| Formula | Symmetry | lab value | Theory | Bulk modulus [GPa] |
|---|---|---|---|---|
| cubic CHfRu$_{3}$ | Pm$\bar{3}$m, no. 221 | - | r2SCAN | 285 |
| tetragonal Br$_{8}$ITl$_{5}$ | I$\bar{4}$, no. 82 | - | r²SCAN+rVV10 | 16 |
| rhombohedral CsDyS$_{2}$ | R$\bar{3}$m, no. 166 | - | r²SCAN+rVV10 | 48 |
| WC-type ruthenium monoboride | - | bulk modulus 261 GPa (powder) | r2SCAN | 325 |
| Li4Al8Nb3VN16 | P21 | - | r2SCAN | 143 |
| monoclinic BeGa$_{4}$S$_{7}$ | C2, no. 5 | - | r2SCAN | 51 |
| orthorhombic AgInMg$_{2}$S$_{4}$ | Cmmm, no. 65 | - | r2SCAN | 80 |
| tetragonal LiO$_{5}$Ti$_{4}$ | I4/m, no. 87 | - | r2SCAN | 202 |